Computed values

TiWAl6 (P4/mmm) by SevenNet-l3i5 (machine-learned potential) -> average volume per atom 15.3 A^3/atom
Au3Pb (No. 221) by vdW-DF (remark: without LO-TO splitting) -> maximum zone-center phonon frequency (no LO-TO splitting) 106 cm⁻¹
zinc blende InP (No. 216), (111)-plane biaxial strain: -1% by HSE06@PBE -> calculated smallest valence-to-conduction band gap at the same k-point 1.373 eV; vs experimental value: unstrained InP (F-43m): band gap = 1.35 eV (300 K)
rock-salt ZrN (Fm-3m), +1% uniaxial strain along [110] by PBEsol -> average volume per atom 11.8 A^3/atom; vs experimental value: unstrained ZrN (Fm-3m): volume = 11.99 Å³/atom (diffraction)
hexagonal delafossite ScCuO2 by PBEsol -> G_VRH 46.22 GPa, Young's modulus E in the Hill approximation 125.7 GPa, single-crystal elastic constant C11 218.0 GPa, single-crystal elastic constant C12 72.41 GPa, single-crystal elastic constant C13 109.1 GPa
2H-SiC (P63mc), -2.25% biaxial strain in the (10-10) plane by PBE (remark: without LO-TO splitting) -> maximum zone-center phonon frequency (no LO-TO splitting) 873 cm⁻¹; vs experimental value: unstrained SiC (3C (zinc blende), F-43m): highest zone-centre phonon = 797.5 cm⁻¹ (292 K, FTIR reflectance)
IrAgCu2 (No. 119) by PBE -> formation energy 0.33 eV per atom
half-Heusler HfPtGe (No. 216), +1.6% strain applied along the [001] axis by PET-MAD-S 1.6+D3(BJ) (machine-learned potential) -> average volume per atom 18.9 A^3/atom
TiTaAl2 (No. 47) by r²SCAN -> average volume per atom 16.3 A^3/atom
hcp La, (10-10)-plane biaxial strain: -1.5% by revTPSS (remark: doubtful) -> average Fermi velocity 3.028 10⁵ m/s
AlB2-type TaB2 (No. 191) by r²SCAN -> density of states within about 0.4 eV of the Fermi energy 0.313 states/eV per atom
KAgF4 (No. 140) by HSE06@PBE -> calculated Eg 3.88 eV
LiMgPtSn (No. 216) by PBEsol -> density of states within about 0.2 eV of the Fermi energy 0.270 states/eV per atom, average Fermi velocity 9.738 10⁵ m/s, G_VRH 45.67 GPa, Young's modulus E in the Hill approximation 118.5 GPa, single-crystal elastic constant C11 125.7 GPa, single-crystal elastic constant C12 83.79 GPa
HfSiC2 (No. 156) by PBEsol -> G_VRH 62.60 GPa, Young's modulus E in the Hill approximation 167.6 GPa, single-crystal elastic constant C11 288.9 GPa, single-crystal elastic constant C12 103.4 GPa, single-crystal elastic constant C13 133.2 GPa
ordered Mg0.5Cd0.5Te (No. 160) by PBE -> average volume per atom 35.1 A^3/atom
AgNiSn2 (No. 164) by r²SCAN -> compression modulus 89 GPa
C15 HfW2 (No. 227) by PBEsol -> electron-phonon coupling parameter 0.212, mean free path of electrons at room temperature 15.15 nm
ordered Sc0.5In0.5N (No. 166) by TPSS -> electron effective mass m* 0.69 m_e
half-Heusler TiNiSn by GW (G0W0 from PBE) -> calculated Eg 0.70 eV
zinc-blende BP (F-43m) by PET-OMat-S (machine-learned potential) -> isotropic average of the lattice thermal conductivity tensor at room temperature 409.3 W/(m K), average lattice thermal conductivity of the isotopically pure crystal at room temperature 456.7 W/(m K); vs experimental value: thermal conductivity = 540 W/(m K)
GeC (No. 166) by PBEsol on HSE06 bands + SOC (remark: doubtful) -> directionally averaged electron mobility at room temperature 461.6 cm²/Vs, electron mobility along the c axis at room temperature 603.7 cm²/Vs, electron mobility μe in the loading direction at room temperature 603.7 cm²/Vs, μp at room temperature (isotropic average) 549.1 cm²/Vs, basal-plane hole mobility at room temperature 769.4 cm²/Vs, out-of-plane (c-axis) hole mobility at room temperature 108.7 cm²/Vs
NaMoO2 (No. 166), keeping the NaCoO2 lattice by PBEsol -> average nearest-neighbour interatomic distance 2.095 Å, avg. NN distance at the Mo site (6 neighbors) 2.084 Å
rock-salt ZrC (Fm-3m), at 3 GPa by PBE -> density of states within about 0.2 eV of the Fermi energy 0.150 states/eV per atom, average Fermi velocity 5.657 10⁵ m/s
zinc-blende GaSb (F-43m) by B3PW91 -> calculated Eg 1.04 eV; vs experimental value: band gap = 0.72 eV (zinc blende, 300 K, optical absorption)